| Crystal | Space group | System | Theory | Remark | Result | experiment |
|---|---|---|---|---|---|---|
| InScO₃ (indium scandium oxide) | P6₃/mmc | - | MACE-MPA-0 (machine-learned potential) | - | ΔEf -2.7 eV atom⁻¹ | - |
| AlMo | Cmmm | - | DFT (PBE) | - | mean atomic volume 16 A^3/atom | - |
| ordered In₁.₅Ga₀.₅O₃ | R32 | - | rSCAN | - | CBM effective mass 0.20 m_e | - |
| TaNb2C3 | Immm | - | DFT-LDA | - | average DOS within approximately ±0.2 eV of the Fermi level 0.326 states/eV per atom | - |
| brookite TiO₂ | - | +2.4% biaxial strain in the (001) plane | DFT (PBEsol) | - | mean atomic volume 11 A^3/atom | unstrained TiO2 (Pbca): volume = 10.72 Å³/atom (diffraction) |
| Cu₂SiO₄ | I4₁/amd | +0.75% uniaxial strain along [001] | DFT (PBEsol) | - | magnetic moment 0.3 μB/atom | - |
| ordered In₀.₆Ga₀.₄P | R3m | - | GFN1-xTB (tight binding) | - | mean atomic volume 25 A^3/atom | - |
| In6AlAs4Sb3 | R3m | -2% biaxial strain in the (0001) plane | DFT (PBE) | - | lattice constant a 4.384 Å; length of lattice vector c 77.59 Å; mass density 5.327 g/cm3; mean nearest-neighbour distance 2.685 Å; shortest As–X distance (X in the first shell) 2.663 Å; longest As–neighbour distance in the first coordination sphere 2.684 Å | - |
| VMo₃SeTe₇ | - | free-standing 2D crystal | PBE+D3(BJ) | doubtful | work function Φ 4.4 eV | - |
| ZrTaTi₂Si₄ (zirconium tantalum titanium silicide) | Pmmm | -3.6% biaxial strain in the (100) plane | r2SCAN meta-GGA | - | average DOS within approximately ±0.2 eV of the Fermi level 0.544 states/eV per atom | - |
| H4MgO2Cl2 | C2/m | - | HSEsol | - | theoretical lowest direct bandgap 6.801 eV | - |
| InSb (indium antimonide) | Pmmn | - | DFT (PBE) | - | lattice constant a 5.581 Å; lattice parameter b 6.147 Å; length of lattice vector c 3.294 Å; mass density 6.952 g/cm3; mean nearest-neighbour distance 3.073 Å | InSb (zinc blende, F-43m): density = 5.74 g/cm³ (solid at melting point) |